According to DFT (LDA), ordered In0.5Al0.5P (space group Cm, monoclinic) has a calculated energy band gap of 1.4 eV. In the lab, In0.5Al0.5P (alloy, F-43m) shows a smallest direct gap of 2.61 eV (film, 6e+17 carriers per cm³, p-type cladding layer in laser structure, photoreflectance).

At the DFT (LDA) level, Ba3IrO6 (space group C2/m, monoclinic) (remark: doubtful: it includes the strain energy of another functional's geometry) shows an enthalpy of formation of -2.5 eV atom⁻¹.

According to vdW-DF-cx, MgLaRhSi2 (space group I-4m2, tetragonal) has an electronic density of states near the Fermi level (within about 0.2 eV) of 0.426 states/eV per atom.

At the WC level, Al5NAs4 (space group Cm, monoclinic) (remark: doubtful: it includes the strain energy of another functional's geometry) shows an enthalpy of formation of -0.5 eV atom⁻¹.

At the DFT-r2SCAN level, Mo substituting for Cu in spinel GeCu2O4 (space group I41/amd) (1 in 8) (remark: doubtful: the moment doesn't fit the electron count, so bands are partly filled on this k-mesh) shows a net magnetic moment of the simulation cell (spin only) of 2.287 Bohr magnetons and a maximum spin magnetic moment on a single atom of 1.709 Bohr magnetons.

According to DFT-r2SCAN, dichromium carbide (Cr2C) (space group Fddd, orthorhombic) has an electronic density of states near the Fermi level (within about 0.4 eV) of 0.740 states/eV per atom.

According to DFT-r2SCAN, the (10-11) surface plane of Zr5C4 (space group R-3m, rhombohedral) (8.6 Å thick film) has a surface energy γ of 3.2 J m⁻².

According to r2SCAN+D3(BJ)-ATM, a neutral Ga vacancy (site 1 of 6) in a sheet of Ga6Se5S (36 atoms per supercell) has a calculated largest energy gap near the Fermi level of 1.475 eV and a calculated highest occupied to lowest unoccupied eigenvalue gap of 0.000 eV.

At the DFT-HSE06 level, SnGeO3 (space group R-3, rhombohedral) shows a calculated energy band gap of 2.8 eV.

At the DFT (LDA) level, 2H-tantalum(IV) sulfide shows an electronic density of states near the Fermi level (within about 0.4 eV) of 0.647 states/eV per atom.

According to mBEEF, Hf3TaS2Te5Se (space group Pm, monoclinic) (remark: doubtful: it includes the strain energy of another functional's geometry) has an enthalpy of formation of -0.9 eV atom⁻¹.

According to MS-PBEl, a Cd substitutional on Zn (site 2 of 3) in BaZn5 (space group Cmcm, orthorhombic) (1/20 substitution) has an electronic density of states near the Fermi level (within about 0.4 eV) of 0.388 states/eV per atom.

At the DFT-HSE06 level, the (110) surface plane of MnFe2Ni3 (space group Amm2, orthorhombic) (3.7 Å thick film) shows a net magnetic moment μ of 2.2 Bohr magnetons per atom.

At the HISS level, the (110) surface of MgRuCoSi (space group F-43m) (8.2 Å film) shows a WF of 4.0 eV.

According to DFT-PBEsol, a neutral Te vacancy in CsLaSTe (space group R3m, rhombohedral) (28-atom cell, μi = μi(pure element)) has a defect formation enthalpy ΔHf of 3.6 eV.

At the DFT-PBEsol level, the (001) surface plane of Ir2In5 (space group C2/c, monoclinic) (7.6 Å thick film) shows an electronic density of states near the Fermi level (within about 0.2 eV) of 0.437 states/eV per atom.

According to DFT-r2SCAN, the (100) surface of Sr3AsSb (space group Pmmn) (7.1 Å film) has a surface energy γ of 0.8 J m⁻².

At the HSE06+D3 level, a 2D sheet of platinum diselenide (PtSe2) (space group R-3m, rhombohedral) (1L nanosheet) shows a mean distance to the closest neighbouring atom of 2.494 Å, a separation of the outermost nuclei along the surface normal of 2.620 Å and a lattice constant a of 3.676 Å.

According to r2SCAN+rVV10+SOC, the (010) surface plane of Ta5Mo (space group Cmmm, orthorhombic) (6.9 Å thick film) has a surface energy γ of 3.0 J m⁻².

According to DFT (LDA), Ti5Al11 (space group Pmm2, orthorhombic) (remark: doubtful: it includes the strain energy of another functional's geometry) has an enthalpy of formation of -0.2 eV atom⁻¹.

At the DD-r2SCANH level, a Cr substitutional on Al in α-silver aluminum oxide (1/16 substitution) shows a calculated largest energy gap near the Fermi level of 3.200 eV, a calculated highest occupied to lowest unoccupied eigenvalue gap of 3.200 eV, a net magnetic moment of the simulation cell (spin only) of 3 Bohr magnetons and a maximum spin magnetic moment on a single atom of 2.901 Bohr magnetons. In the lab, undoped AgAlO2 (3-layer polytype, R-3m) shows a band gap of 3.2 eV (powder, diffuse reflectance).

At the DFT-r2SCAN level, Ti5Al3 (space group Fmmm, orthorhombic) shows an enthalpy of formation of -0.3 eV atom⁻¹.

According to DFT-r2SCAN, Sc2ZrPd3 (space group P4/mmm, tetragonal) has an electronic density of states near the Fermi level (within about 0.2 eV) of 0.835 states/eV per atom.

At the DFT-PBEsol level, LaPdAuIn (space group R3m, rhombohedral) shows an electronic density of states near the Fermi level (within about 0.2 eV) of 0.617 states/eV per atom, an average vF of 5.310 10⁵ m/s, a Hill-averaged shear modulus GH of 27.55 GPa, a VRH Young's modulus of 74.22 GPa, a second-order elastic constant C11 of 136.0 GPa and a second-order elastic constant C12 of 84.75 GPa.

At the BEEF-vdW level, a Lu substitutional on Hf in HfTaSe2Te2 (space group P2/m, monoclinic) (1/4 substitution) (remark: doubtful: it includes the strain energy of another functional's geometry) shows an energy of substitution of -0.7 eV.

According to DFT-r2SCAN, the (11-20) surface plane of PtPd2Au (space group R-3m, rhombohedral) (11.1 Å thick film) has a surface energy γ of 1.7 J m⁻².

According to DFT-PBEsol, Cd2Hg2ZnS5 (space group Cm, monoclinic) has a lowest zone-center optical phonon frequency (negative if imaginary) of 25.61 cm^-1.

At the HSE06+D3 level, MoSTe (space group Pmmn, orthorhombic) shows a lattice constant a of 3.309 Å, a lattice parameter b of 13.67 Å, a unit cell dimension c of 5.694 Å, a mass per unit volume of 6.592 g/cc, a mean distance to the closest neighbouring atom of 2.483 Å and an average interlayer spacing of 6.836 Å.

According to rVV10, InGaSe3 (space group P2_1/m, monoclinic) has a calculated minimum direct band gap of 0.504 eV.

According to SevenNet-l3i5+D3(BJ) (machine-learned potential), a neutral Zr vacancy in a sheet of ZrS2Br2 (30-atom cell, μi = μi(pure element)) has a defect formation enthalpy ΔHf of 6.3 eV.

According to HISS, a 2D sheet of CuC2NH2Br (space group P-1, triclinic) (2 layers thick) has an electron affinity χ of 3.3 eV.

At the DFT-HSE06 level, the (101) surface plane of Fe4Zn3 (space group I4/mmm, tetragonal) (8.6 Å thick film) shows an electronic density of states near the Fermi level (within about 0.2 eV) of 0.374 states/eV per atom, a degree of spin polarisation around EF of -28.14 % and a maximum spin magnetic moment on a single atom of 3.177 Bohr magnetons.